{"formula": "NaMgSb", "sg": "F-43m", "xc": "DFT-PBEsol", "mean atomic volume [Å^3/atom]": 27.6, "experiment": "NaMgSb (P4/nmm): volume = 27.57 Å³/atom (diffraction)"}
{"formula": "Cd₃MnSe₄", "sg": "No. 160", "xc": "r2SCAN+rVV10", "remark": "not the ground state", "mean atomic volume [Å^3/atom]": 27.6}
{"formula": "Mg₃Zn₃S₂TeSe₃", "sg": "No. 8", "xc": "DFT-r2SCAN", "mean atomic volume [Å^3/atom]": 24.3}
{"formula": "Y3ScCu4", "sg": "P4/mmm", "xc": "r2SCAN+SOC", "mean atomic volume [Å^3/atom]": 19.8}
{"formula": "BaAgBiS₃", "sg": "No. 11", "xc": "DFT-HSE06", "mean atomic volume [Å^3/atom]": 26.4}
{"formula": "CaAs₃", "sg": "No. 12", "xc": "DFT-HSE06", "mean atomic volume [Å^3/atom]": 23.3, "experiment": "CaAs3 (P-1): volume = 22.86 Å³/atom (diffraction)"}
{"formula": "GaAl₄N₂As₃", "sg": "No. 160", "case": "(0001) in-plane biaxial strain of -0.75%", "xc": "DFT-HSE06", "mean atomic volume [Å^3/atom]": 17.3}
{"formula": "In4PBi2Sb", "sg": "P-4m2", "xc": "PET-OMAD-S (machine-learned potential)", "mean atomic volume [Å^3/atom]": 33.6}
{"formula": "Sn₂Ge₄SiC", "sg": "No. 42", "case": "uniaxial [001] strain of +1.6%", "xc": "AM05", "mean atomic volume [Å^3/atom]": 22.2}
{"formula": "K₂CaPbBr₆", "sg": "No. 146", "xc": "DFT-r2SCAN", "mean atomic volume [Å^3/atom]": 36.7}
{"formula": "MgFe₂O₃", "sg": "No. 12", "xc": "DFT-r2SCAN", "remark": "not the ground state", "mean atomic volume [Å^3/atom]": 9.7}
{"formula": "SrP₄", "sg": "No. 14", "xc": "DFT-r2SCAN", "mean atomic volume [Å^3/atom]": 25.4}